| crystal | symmetry | system | theory | remark | highest Γ-point phonon frequency [1/cm] | lab value |
|---|---|---|---|---|---|---|
| Au2O3 | Fdd2 | - | r2SCAN | without LO-TO splitting | 618 | - |
| ordered Bi2Te0.5Se2.5 | Cm | - | LDA | without LO-TO splitting | 173 | - |
| BiSbS3 | Pmn2_1 | - | PET-OMAD-S+D3(BJ) (machine-learned potential) | without LO-TO splitting | 306 | - |
| Ca2CdS3 | Immm | - | vdW-DF3-opt2 | without LO-TO splitting | 418 | - |
| Ba2Au4ZnGaIn2 | C222 | - | PBEsol | without LO-TO splitting | 157 | - |
| TaPd2 | Immm | uniaxial ε_[001] = -2.25%, ε_⊥ = 0 | r2SCAN | without LO-TO splitting | 222 | - |
| LiAg2Ge | Fm-3m | - | PET-OMAD-S (machine-learned potential) | without LO-TO splitting | 328 | - |
| PbSe2 | I4/mcm | - | optPBE-vdW | without LO-TO splitting | 247 | - |
| BN | Fmm2 | +4.5% [001]/[100] shear strain | r²SCAN+rVV10 | without LO-TO splitting | 1401 | unstrained BN (hexagonal, AA' stacking, P63/mmc): highest zone-centre phonon = 1366 cm⁻¹ (Raman spectroscopy) |
| SnCd2SSe2 | P3m1 | - | PBEsol | without LO-TO splitting | 206 | - |
| CuNCO | Cmcm | - | rVV10 | without LO-TO splitting | 2109 | - |
| ordered In0.75Ga0.25As0.75Sb0.25 | Pmm2 | - | HSE06 | without LO-TO splitting | 241 | - |
| Sc4GeSe2P | P2/m | - | r2SCAN | without LO-TO splitting | 318 | - |
| Ga2AlNSb2 | Imm2 | - | HSE06 | without LO-TO splitting | 558 | - |
| NiRe2O8 | P-3m1 | - | rVV10 | without LO-TO splitting | 980 | - |
| MgTiIrAl | F-43m | - | PBEsol | without LO-TO splitting | 371 | - |
| L12 Pt3Ni | Pm-3m | - | r2SCAN | without LO-TO splitting | 201 | - |
| RhPdCuAl | F-43m | +3% biaxial strain in the (111) plane | r2SCAN | without LO-TO splitting | 309 | - |
| Ga4P3N | R3m | - | r2SCAN | without LO-TO splitting | 592 | - |
| EuCuGe3 | I4mm | - | PBEsol | without LO-TO splitting | 241 | - |
| ZrNiAgAl | P-3m1 | - | EAM (force field) | without LO-TO splitting | 284 | - |
| Cu2GeS2Se | Imm2 | +1% biaxial strain in the (001) plane, other dimensions held | MACE-MPA-0 (machine-learned potential) | without LO-TO splitting | 316 | - |
| LaAu3Cu2 | P6/mmm | - | PBEsol | without LO-TO splitting | 228 | - |
| WMn2Pt | P4/mmm | uniaxial [110] strain of +1.6% | PBEsol | without LO-TO splitting | 263 | - |
| PbHgBr2I2 | C2/m | - | r²SCAN+D3(BJ) | without LO-TO splitting | 126 | - |
| Mg3Cu2In | P4/mmm | - | MACE-MPA-0 (machine-learned potential) | without LO-TO splitting | 244 | - |
| L12 Ag3In | - | uniaxial ε_[111] = +1%, ε_⊥ = 0 | r2SCAN | without LO-TO splitting | 144 | - |
| SnPtS3Se | Cm | - | r²SCAN+rVV10 | without LO-TO splitting | 333 | - |
| SbPO4 | Cmcm | - | PBEsol | without LO-TO splitting | 1033 | SbPO4 (monoclinic layered, P21/m): highest zone-centre phonon = 1053 cm⁻¹ (powder, 300 K, Raman scattering) |
| NiAs-type CrTe | P6_3/mmc | - | LDA | without LO-TO splitting | 224 | - |
| ordered In0.2Al0.8As0.2Sb0.8 | R3m | uniaxial [11-20] strain of +0.75% | r2SCAN | without LO-TO splitting | 354 | - |
| Li2MgSnS4 | P2/m | - | PET-OMat-S (machine-learned potential) | without LO-TO splitting | 346 | - |